Calculated properties

PdSn2 intermetallic (space group Fm-3m), -3% uniaxial strain along [001] by r2SCAN -> N(E) within ~0.2 eV of E_F 0.356 states/eV per atom, average electron speed at the Fermi level 10.08 10⁵ m/s, σ_uniaxial (tensile > 0) -1.813 GPa
BaIr (space group P63/mmc) by r2SCAN -> N(E) within ~0.2 eV of E_F 0.426 states/eV per atom, average electron speed at the Fermi level 6.934 10⁵ m/s, directionally averaged bare plasma frequency 5.010 eV, Drude ħω_p (ab-plane component) 1.727 eV, ω_p ∥ c 8.327 eV, orientation-averaged ρλ product 18.96 10⁻¹⁶ Ω m²
CaYSeS (space group R3m), +1.2% shear strain between [0001] and [1-100] by HSE06 -> N(E) within ~0.2 eV of E_F 0.306 states/eV per atom, average electron speed at the Fermi level 6.915 10⁵ m/s, E(ε) − E(0) 0.624 meV/atom, shear component of the stress tensor 0.726 GPa
Ti2W intermetallic (space group P-3m1) by HSE06 -> N(E) within ~0.2 eV of E_F 1.111 states/eV per atom, average electron speed at the Fermi level 3.242 10⁵ m/s
Rh2Sn3Pb intermetallic (space group Fmm2), at 12 GPa by WC -> N(E) within ~0.2 eV of E_F 0.376 states/eV per atom
HfMo2CN2 (space group I4mm), on the lattice of HfNb2CN2 by HSE12s+SOC -> N(E) within ~0.2 eV of E_F 0.339 states/eV per atom
lithium magnesium platinum phosphide (LiMgPtP) (space group F-43m) by PBEsol -> N(E) within ~0.2 eV of E_F 0.128 states/eV per atom
Pd5Au2Cu intermetallic (space group I4/mmm) by vdW-DF-cx (remark: doubtful) -> N(E) within ~0.2 eV of E_F 0.925 states/eV per atom
MgZrCo4 (space group F-43m) by r2SCAN -> N(E) within ~0.2 eV of E_F 1.104 states/eV per atom, spin polarization near the Fermi level -53.04 %, largest atomic spin magnetic moment 1.621 μ_B
L12 Mn3Pt (space group Pm-3m) by r2SCAN+SOC -> N(E) within ~0.2 eV of E_F 0.691 states/eV per atom, largest atomic spin magnetic moment 3.940 μ_B, maximum absolute site-resolved orbital moment m_orb 0.058 μ_B; vs experiment: ordered moment 3 μB (for Mn, 77 K, neutron powder diffraction)
AuAg intermetallic (space group I4_1/amd) by HSE12s -> N(E) within ~0.2 eV of E_F 0.238 states/eV per atom, average electron speed at the Fermi level 13.89 10⁵ m/s
HgSbP (space group P3m1) by vdW-DF3-opt2 -> N(E) within ~0.2 eV of E_F 0.292 states/eV per atom, average electron speed at the Fermi level 9.417 10⁵ m/s
hafnium molybdenum silicide (HfMo2Si6) (space group C222) by vdW-DF-C09 (remark: doubtful: the average over energy may be far from the value at the Fermi level itself, and can even change the other way) -> N(E) within ~0.2 eV of E_F 0.284 states/eV per atom
CaY2Au3 (space group P4/mmm) by rSCAN -> N(E) within ~0.2 eV of E_F 0.644 states/eV per atom
Ti2MoAu (space group Fm-3m) by LDA -> N(E) within ~0.2 eV of E_F 0.945 states/eV per atom, average electron speed at the Fermi level 3.241 10⁵ m/s
D022 niobium trialuminide, -0.8% biaxial strain in the (110) plane by r2SCAN -> N(E) within ~0.2 eV of E_F 0.144 states/eV per atom, E(ε) − E(0) 2.236 meV/atom, average in-plane stress (σ_xx + σ_yy)/2 (tensile > 0) -2.910 GPa
Ti3NbCN3 (space group R3m) by LDA -> N(E) within ~0.2 eV of E_F 0.384 states/eV per atom
Ti5Cu (space group P4/mmm) by PBEsol -> N(E) within ~0.2 eV of E_F 1.193 states/eV per atom, Hill shear modulus 48.65 GPa, modulus of elasticity (Hill average) 128.9 GPa, single-crystal elastic constant C11 193.3 GPa, single-crystal elastic constant C12 66.17 GPa, single-crystal elastic constant C13 107.4 GPa
TaPt intermetallic (space group P4/mmm) by WC -> N(E) within ~0.2 eV of E_F 0.557 states/eV per atom, average electron speed at the Fermi level 6.306 10⁵ m/s
AgCuAl2 intermetallic (space group R3m) by optB86b-vdW -> N(E) within ~0.2 eV of E_F 0.369 states/eV per atom
Ni2AgSn intermetallic (space group P6_3/mmc) by PBEsol -> N(E) within ~0.2 eV of E_F 0.640 states/eV per atom, Hill shear modulus 44.10 GPa, modulus of elasticity (Hill average) 119.9 GPa, single-crystal elastic constant C11 222.2 GPa, single-crystal elastic constant C12 143.7 GPa, single-crystal elastic constant C13 78.72 GPa
strontium gold lithium silicide (SrAuLiSi2) (space group I-4m2) by HSE12s+SOC -> N(E) within ~0.2 eV of E_F 0.293 states/eV per atom
AlB2-type scandium diboride by AM05 -> N(E) within ~0.2 eV of E_F 0.307 states/eV per atom, average electron speed at the Fermi level 6.116 10⁵ m/s
Ti3Ag4 intermetallic (space group I4/mmm) by r2SCAN -> N(E) within ~0.2 eV of E_F 0.461 states/eV per atom, spin polarization near the Fermi level -0.68 %, largest atomic spin magnetic moment 0.769 μ_B